r²SCAN+rVV10 run on Mn2SnO6 [P42/mnm] finished: cell volume per atom = 10 Å³/atom
r2SCAN run on Rh2O3 [Cmc21], no spin finished: cell volume per atom = 12 Å³/atom
PBE run on half-Heusler SnIrTi finished: cell volume per atom = 20 Å³/atom
r²SCAN+D4 run on AgI [P3m1] finished: cell volume per atom = 32 Å³/atom; vs measured: AgI (P6mm): volume = 34.45 Å³/atom (diffraction)
r²SCAN+U run on VCrO₅ [Cc, no. 9] finished: cell volume per atom = 10 Å³/atom
r²SCAN+rVV10 run on RbCuSb2Te4 [P2/m] finished: cell volume per atom = 33 Å³/atom
PBE run on Re₃S₂Br₅ [R3, no. 146] finished: cell volume per atom = 35 Å³/atom
r2SCAN run on RaGe₃ [P6₃/mmc, no. 194] finished: cell volume per atom = 28 Å³/atom